{"formula": "In₃AlO₆", "sg": "Cmc2₁", "xc": "DFT-PBEsol", "volume per atom [Å³/atom]": 12}
{"formula": "SrGeH₆", "sg": "Fm-3m", "xc": "rev-vdW-DF2", "volume per atom [Å³/atom]": 17}
{"formula": "Nb₄InGaC₂", "sg": "P-6m2", "xc": "PET-MAD-S 1.6 (machine-learned potential)", "volume per atom [Å³/atom]": 15}
{"formula": "Co2FeNiS6", "sg": "R3", "case": "-0.75% uniaxial strain along [0001]", "xc": "DFT-PBEsol", "volume per atom [Å³/atom]": 14}
{"formula": "ditantalum pentoxide", "sg": "I4/mmm", "xc": "r2SCAN+rVV10", "volume per atom [Å³/atom]": 14, "experiment": "Ta2O5 (Pmmm): volume = 12.73 Å³/atom (diffraction)"}
{"formula": "Cd₃SnTe₃S", "sg": "Cm", "xc": "PET-OMAD-S (machine-learned potential)", "volume per atom [Å³/atom]": 29}
{"formula": "Nb₃VAu₂", "sg": "P-1", "xc": "r2SCAN+rVV10", "volume per atom [Å³/atom]": 17}
{"formula": "Hf₃ZrSe₈", "sg": "R-3m", "xc": "rev-vdW-DF2", "volume per atom [Å³/atom]": 26}
{"formula": "dialuminium titanium pentaoxide", "sg": "Pnnm", "xc": "DFT-PBEsol", "volume per atom [Å³/atom]": 12}
{"formula": "In2Ga2BAs5", "sg": "Cm", "case": "+2% uniaxial strain along [100]", "xc": "DFT-PBEsol", "volume per atom [Å³/atom]": 23}
{"formula": "dichromium carbide", "sg": "Fddd", "xc": "DFT-PBEsol", "volume per atom [Å³/atom]": 9}
{"formula": "ThCr2Si2-type SmCo₂P₂", "case": "-1.6% uniaxial strain along [001]", "xc": "DFT-PBEsol", "volume per atom [Å³/atom]": 14}
{"formula": "PtIrNi₂Al₄", "sg": "Amm2", "xc": "DFT-r2SCAN", "volume per atom [Å³/atom]": 13}
{"formula": "TaNi₃", "sg": "Pmmn", "case": "-1% biaxial strain in the (001) plane", "xc": "DFT-PBEsol", "volume per atom [Å³/atom]": 12, "experiment": "unstrained TaNi3 (Pmmn): volume = 12.22 Å³/atom (diffraction)"}
{"formula": "Ba8Cu3Au3Zn2", "sg": "P1", "xc": "DFT-r2SCAN", "volume per atom [Å³/atom]": 34}
{"formula": "In₈AlGaAs₁₀", "sg": "Cm", "xc": "PET-OMAD-S (machine-learned potential)", "volume per atom [Å³/atom]": 27}
{"formula": "Zr₃O", "sg": "R-3c", "xc": "DFT-HSE06", "volume per atom [Å³/atom]": 18, "experiment": "volume = 17.83 Å³/atom (diffraction)"}
{"formula": "Cs₂ScI₅", "sg": "P4/mmm", "case": "-1.5% uniaxial strain along [001]", "xc": "MS-PBEl", "volume per atom [Å³/atom]": 56}
{"formula": "LaAu₂CdGa₂", "sg": "P-3m1", "case": "+1.5% uniaxial strain along [0001]", "xc": "MACE-MPA-0 (machine-learned potential)", "volume per atom [Å³/atom]": 22}
{"formula": "BaCuZn₂", "sg": "Cmcm", "case": "+0.75% uniaxial strain along [100]", "xc": "DFT-PBEsol", "volume per atom [Å³/atom]": 22}
{"formula": "Mg4Nb2O9", "sg": "P321", "case": "P321 order with 50% unlike pairs", "xc": "DFT-r2SCAN", "volume per atom [Å³/atom]": 11, "experiment": "Mg4Nb2O9 (P-3c1): volume = 10.79 Å³/atom (diffraction)"}
{"formula": "carborundum", "sg": "P3m1", "xc": "DFT-PBEsol", "volume per atom [Å³/atom]": 10, "experiment": "SiC (R3m): volume = 10.33 Å³/atom (diffraction)"}
{"formula": "B2Al4As5P", "sg": "P3m1", "xc": "DFT-PBEsol", "volume per atom [Å³/atom]": 19}
{"formula": "K4ThO4", "sg": "C2/m", "xc": "HSE03", "volume per atom [Å³/atom]": 21}